Computed values

At the DFT-PBE level, LuTaO4 (P-4m2) shows a calculated Eg^dir of 2.702 eV.
At the r2SCANh level, cubic Si3N4 shows a calculated Eg^dir of 4.785 eV. When it is measured, the band gap is 4.8 eV (c (cubic)).
At the r2SCAN0 level, Mn2P2S3Se3 (#146) shows a calculated Eg^dir of 3.332 eV and a largest atomic spin magnetic moment of 4.510 μB. Measurements on MnPS1.5Se1.5 (alloy, layered rhombohedral, MnPSe3 type, R-3) find an ordered moment of 4.37 μB (for Mn, 15 K, neutron magnetic PDF).
At the WC level, ordered In0.8Al0.2As (#8) (+3% uniaxial strain along [010]) (remark: doubtful: the gap is so narrow that the bands may be crossed or inverted) shows a calculated Eg^dir of 0.026 eV.
At the PBE0@PBE level, WN2 (#194) (-2.4% uniaxial strain along [0001]) shows a calculated Eg^dir of 2.624 eV.
At the optB86b-vdW level, double perovskite LiSr2ReO6 (Fm-3m) shows a calculated Eg^dir of 1.857 eV.
According to DFT-PBEsol, MgGaAlO4 (Imma) (-1.6% uniaxial strain along [100]) has a calculated Eg^dir of 3.988 eV.
According to DFT-r2SCAN, spinel MgAl2S4 (-0.5% biaxial strain in the (001) plane) has a calculated Eg^dir of 3.000 eV. Measurements on unstrained MgAl2S4 (Pnma) find a band gap of 4.14 eV (single crystal, 300 K, optical energy gap).
At the DFT-PBEsol level, Ba3SrNb2O9 (P-3m1) shows a calculated Eg^dir of 3.013 eV.
At the DFT-PBEsol level, HfGeO4 (Pmmm) shows a calculated Eg^dir of 0.914 eV.
At the DFT-r2SCAN level, ordered In0.6Al0.4As (#8) shows a calculated Eg^dir of 0.934 eV.
According to DFT-r2SCAN, K4PCl (#187) has a calculated Eg^dir of 0.935 eV.
At the PW91 level, PbGeO4 (#65) (on the lattice of TiGeO4) shows a calculated Eg^dir of 0.542 eV.
At the r2SCAN+D4 level, Mg3Al2O6 (#160) (+0.8% biaxial strain in the (0001) plane) shows a calculated Eg^dir of 4.387 eV.
According to LAK, La2ScAl3O9 (Cmmm) has a calculated Eg^dir of 2.892 eV.
According to HSE06@PBE, SnSiGeO6 (#1) (-3% biaxial strain in the (001) plane) has a calculated Eg^dir of 5.068 eV.
At the GW (G₀W₀@PBE) level, WSTe (#164) (-2.25% biaxial strain in the (0001) plane) shows a calculated Eg^dir of 1.831 eV.
At the DFT-HSE06 level, Sr2TiN2Br2 (#139) (at 10 GPa) shows a calculated Eg^dir of 1.288 eV.
According to HSE06@PBE, AgYO2 (#194) (-1% biaxial strain in the (11-20) plane) has a calculated Eg^dir of 4.344 eV.
At the HSE06@PBE level, GeSiS2Se2 (C2) (-0.5% uniaxial strain along [001]) shows a calculated Eg^dir of 2.618 eV.
According to DFT (LDA), PbSrTi2O6 (P4mm) has a calculated Eg^dir of 2.394 eV.
At the PBE0@PBE level, B6N5Sb (R32) shows a calculated Eg^dir of 2.258 eV.
According to HSE06@PBE, ordered Si0.5Ge2.5N4 (#6) (-1% biaxial strain in the (010) plane) has a calculated Eg^dir of 4.243 eV.
According to HSE06@PBE, GeF2 (#19) (+1% biaxial strain in the (100) plane) has a calculated Eg^dir of 5.573 eV.
According to DFT (LDA), ScGa2PO7 (#8) (+1.5% uniaxial strain along [010]) has a calculated Eg^dir of 4.134 eV.
According to PBEsol+U, KLaHf2O6 (#225) has a calculated Eg^dir of 2.645 eV.
At the GW (G₀W₀@PBE) level, ordered In0.25Ga0.75N (#156) shows a calculated Eg^dir of 1.435 eV. As measured, In0.25Ga0.75N (alloy, wurtzite, P63mc) has a band gap of 2.71 eV (film, spectroscopic ellipsometry).
According to DFT-PBEsol, KH2PO3S (#8) (+2% biaxial strain in the (100) plane) has a calculated Eg^dir of 4.608 eV.
At the PBE+D3 level, AuLiTe4 (#13) (remark: doubtful: the gap is so narrow that the bands may be crossed or inverted) shows a calculated Eg^dir of 0.404 eV.
At the GW (G₀W₀@PBE) level, ZrPdSn (#216) (-1.5% biaxial strain in the (111) plane) shows a calculated Eg^dir of 1.471 eV.
At the GW (G₀W₀@PBE) level, PbCl2 (P63mc) shows a calculated Eg^dir of 4.720 eV. When PbCl2 (Pnma) is measured, the band gap is 4.86 eV (probably a direct gap, at an unstated temperature, from optical spectra, on microcrystals embedded in NaCl).
At the HSE06@PBE level, In2Ga3P3As2 (#8) (-2.25% biaxial strain in the (100) plane, other dimensions held) shows a calculated Eg^dir of 1.437 eV.